DFT results

A sheet of GeSn3O4 was studied in PW91, where its formation energy from the elements equals -1.28 eV/atom.
Within PET-OMat-S (machine-learned potential), NiSc6Te2 (space group P-62m) (-2.4% [11-20] uniaxial strain, lateral dimensions fixed) is found to have a strain energy E_s of 4.903 meV/atom and an applied uniaxial stress (σ > 0 for tension) of -3.072 GPa.
Within PBE+D3(BJ), Mo2W2Se7Te (space group P3m1) (under biaxial strain of -3% in the (0001) plane) is found to have an electron effective mass of 0.42 m_e.
Within PET-OMAD-S (machine-learned potential), β-GeTe is found to have a Hill-averaged shear modulus G_H of 31.52 GPa, an E_VRH of 78.92 GPa, a c11 of 152.6 GPa, a c12 of 3.16 GPa, a c44 of 16.12 GPa and a Poisson's ratio (Hill) of 0.252. As measured, GeTe (R3m) has a shear modulus of 23.4 GPa (ultrasonic pulse-echo time of flight) and a Young's modulus of 50.9 GPa (resonant ultrasound spectroscopy at room temperature). As measured, GeTe (rhombohedral, R3m) has a Poisson's ratio of 0.25 (ceramic, 300 K, derived from ultrasonic sound velocities).
Within PET-MAD-S 1.6 (machine-learned potential), Ti4AgCu3 (space group Amm2) is found to have a Hill-averaged shear modulus G_H of 56.44 GPa and an E_VRH of 147.1 GPa.
AlB3N4 (space group Pmm2) was studied in LDA, where its V/N equals 9.7 Å^3/atom.
Within PBEsol, FeCrSTe (space group P3m1) (remark: doubtful) is found to have a density of states within about 0.2 eV of the Fermi energy of 0.586 states/eV per atom.
Within GLLB-SC, MoWTeSe3 (space group P1) (-1% [001] uniaxial strain) (remark: doubtful) is found to have an electron effective mass of 0.57 m_e.
Within PBE, ZnCd3Te4 (space group P3m1) is found to have a theoretical band gap E_g of 0.58 eV.
Within PBEsol, Ga5N4Sb (space group I-4m2) is found to have a V/N of 14.3 Å^3/atom.
Within LDA, MnMgTe2 (space group Pmn21) (remark: not the ground state) is found to have a total magnetic moment per atom of 1.25 Bohr magnetons per atom.
ZnHg2S2Se (space group P3m1) was studied in PET-OMAD-S (machine-learned potential), where its bulk modulus equals 58 GPa.
ZnCdBr2I2 (space group Pmm2) was studied in PBE+D3(BJ), where its bulk modulus equals 15 GPa.
Within PBE, LaAs (space group P63/mmc) (started as NiAs type) is found to have a bulk modulus of 61 GPa. When LaAs (Fm-3m) is measured, the bulk modulus is 92 GPa.
GeSi2O6 (space group C222) (under biaxial strain of -3% in the (001) plane) was studied in MACE-MPA-0+D3(BJ) (machine-learned potential), where its V/N equals 14.3 Å^3/atom.
Within PBEsol, a 2D sheet of H2ZnO2 (strained +1% along both in-plane axes) is found to have a lowest Γ-point phonon frequency excluding acoustic modes (imaginary reported as negative) of 226.2 1/cm.
Within PET-OMat-S (machine-learned potential), spinel Co3S4 is found to have a formation energy from the elements of -0.45 eV/atom. Experimentally, Co3S4 (Fd-3m) has a formation enthalpy of -359 kJ/mol (cubic, 298 K).
VGaGe2 (space group R3m) (under 1 GPa) was studied in PBE+D3(BJ), where its lattice parameter a equals 2.802 Å, its lattice parameter c equals 28.43 Å, its mass per unit volume equals 6.855 g/cc, its mean nearest-neighbor separation equals 2.695 Å, its shortest center-to-vertex distance in the Ge coordination polyhedron equals 2.665 Å and its maximum first-shell Ge–neighbour separation r_max equals 3.214 Å.
SiGe (space group P21/m) (under biaxial strain of +1.2% in the (001) plane) was studied in CHGNet 0.3.0 (machine-learned potential), where its lowest Γ-point phonon frequency excluding acoustic modes (imaginary reported as negative) equals 46.96 1/cm.
Ta3RuO8 (space group R-3) was studied in r²SCAN, where its V/N equals 10.5 Å^3/atom.
Within PET-MAD-S 1.6 (machine-learned potential), a 2D sheet of NbSe2 (strained -2.4% along both in-plane axes) is found to have a strain energy E_s of 12.07 meV/atom and an average in-plane stress σ_2D (+ tensile, − compressive) of -2.351 N/m.
Zn5Hg2SeTe6 (space group Imm2) was studied in PET-MAD-S 1.6+D3(BJ) (machine-learned potential), where its V/N equals 28.8 Å^3/atom.
Within rigid-ion Morse (force field), Mg2GeSiO6 (space group R3) is found to have a Hill-averaged shear modulus G_H of 88.35 GPa, an E_VRH of 230.1 GPa, a c11 of 382.3 GPa, a c12 of 158.6 GPa, a c13 of 88.73 GPa and a c33 of 327.3 GPa.
Within r²SCAN, InAlSc2Y2N6 (space group P2/m) (under biaxial strain of -4.5% in the (001) plane) is found to have a lattice parameter a of 5.421 Å, a b of 3.148 Å, a lattice parameter c of 8.085 Å, a mass per unit volume of 5.941 g/cc, a mean nearest-neighbor separation of 2.222 Å and a shortest center-to-vertex distance in the N coordination polyhedron of 2.148 Å.
Cu4Ni3 (space group C2/m) (+0.5% [010] uniaxial strain) was studied in PBE (remark: doubtful), where its density of states within about 0.2 eV of the Fermi energy equals 0.828 states/eV per atom and its degree of spin polarisation around E_F equals -22.52 %.
Within MACE-MPA-0 (machine-learned potential), HfTi2CN2 (space group P3m1) is found to have a bulk modulus of 274 GPa.
Within PBEsol, Ta2LiRbO6 (space group Pmm2) (+1% [100] uniaxial strain) is found to have a V/N of 12.8 Å^3/atom.
Ti8C5 (space group R-3m) (+1.5% biaxial strain in the (0001) plane, other dimensions held) was studied in PBEsol, where its density of states within about 0.4 eV of the Fermi energy equals 0.499 states/eV per atom, its strain energy E_s equals 7.902 meV/atom and its ⟨σ_∥⟩ (tension positive) equals 6.725 GPa.
Within rev-vdW-DF2, Ge5SiN8 (space group I-4) is found to have a V/N of 11.4 Å^3/atom.
InAl2N3 (space group P-3m1) was studied in PBE, where its V/N equals 9.9 Å^3/atom.
Within PBEsol, Ni3PdGeSi3 (space group Pm) is found to have a formation energy from the elements of -0.51 eV/atom.
A sheet of Nb2Se2STe (on the lattice of Mo2Se2STe) was studied in PW91, where its density of states within about 0.2 eV of the Fermi energy equals 0.826 states/eV per atom.